We ran GFN1-xTB (tight binding) on moissanite-6H (carborundum) (+1.6% biaxial strain parallel to (0001)) and found that its computed VBM–CBM gap is 2.25 eV. Experimentally, unstrained SiC (6H, P63mc) has a band gap of 3.02 eV (indirect).

When InGaO3 (R3c) (+5.4% shear strain between [1-100] and [11-20]) is calculated with GLLB-SC, the computed VBM–CBM gap is 3.61 eV. As measured, unstrained InGaO3 (β-Ga2O3 type, C2/m) has a band gap of 3.3 eV (approximate).

When monoclinic InGaAl₂O₆ (#8) ((010) in-plane biaxial strain of -3%, no out-of-plane cell relaxation) is calculated with PBE, the computed VBM–CBM gap is 3.29 eV.

We ran HSE06 on rhombohedral Cd₂GeSiO₆ (#146) (+1.6% [0001] uniaxial strain) and found that its computed VBM–CBM gap is 3.67 eV.

When rhombohedral V₃AlO₆ (#146) is calculated with PW91, the computed VBM–CBM gap is 0.00 eV.

We ran TASK on tetragonal CdZnO₂ (#115) and found that its computed VBM–CBM gap is 1.08 eV.

When B1 lithium chloride (+2.4% biaxial strain parallel to (110)) is calculated with rSCAN, the computed VBM–CBM gap is 6.90 eV. Experiment gives unstrained LiCl (Fm-3m) a band gap of 9.4 eV.

When Li3VO4 (Pnma) is calculated with B3LYP, the computed VBM–CBM gap is 5.79 eV. In experiments on Li3VO4 (Pmn21), the optical gap is 3.87 eV (single crystal, UV-visible transmission edge).

When tetragonal CsYZr₂O₆ (#123) (in the unit cell of CsYV₂O₆) is calculated with PBE, the computed VBM–CBM gap is 2.36 eV.

We ran HSE06@PBE on monoclinic K₄P₃I₃ (#8) and found that its computed VBM–CBM gap is 2.68 eV.

We ran HSE06 on BiMn2InO6 (R3) (remark: doubtful: the step to a band edge, which was taken from another method's bands, may not hold here) and found that its computed VBM–CBM gap is 0.44 eV.

When tetragonal MoPdGe (#129) is calculated with PBEsol, the computed VBM–CBM gap is 0.00 eV.

We ran PBE on Si5CGe4 (I-4m2) (+1% biaxial strain in the (001) plane) and found that its computed VBM–CBM gap is 0.00 eV.

We ran r2SCANh on monoclinic Ta₃VO₁₀ (#6) (-0.75% biaxial strain parallel to (100)) and found that its computed VBM–CBM gap is 2.71 eV.

We ran HSE06 on Pb2ZrTiO6 (Pmm2) and found that its computed VBM–CBM gap is 3.69 eV.

We ran rVV10 on monoclinic tungsten diphosphide (#12) and found that its computed VBM–CBM gap is 0.00 eV. In the lab, WP2 (Cmc21) shows a band gap of 0 eV (a metal, no gap).

We ran HSE06@PBE on a freestanding sheet of bismuth trisulfide and found that its computed VBM–CBM gap is 2.18 eV.

When tetragonal lithium metaborate is calculated with HSE06@PBE, the computed VBM–CBM gap is 9.20 eV. Experiment gives LiBO2 (P21/c) an optical gap of 7.56 eV (vacuum-UV transmission cutoff).

We ran PBE on cubic lead zirconium oxide (#221) (optimization started from an orthorhombic Pmmm cell) and found that its computed VBM–CBM gap is 2.34 eV.

We ran HSE06 on rhombohedral GeSi₃ (#160) (-1.5% biaxial strain parallel to (0001)) and found that its computed VBM–CBM gap is 0.99 eV.

We ran GLLB-SC on B1 magnesium sulphide ((001) in-plane biaxial strain of +2%, no out-of-plane cell relaxation) and found that its computed VBM–CBM gap is 5.23 eV.

When orthorhombic Hg₄TeSeS₂ (#42) (in the unit cell of In₄TeSeS₂) is calculated with PBE, the computed VBM–CBM gap is 0.00 eV.

We ran HSE06 on ScGaAl2Se6 (R3) and found that its computed VBM–CBM gap is 1.58 eV.

When monoclinic HfTiMo₂Si₈ (#6) is calculated with PBEsol, the computed VBM–CBM gap is 0.00 eV.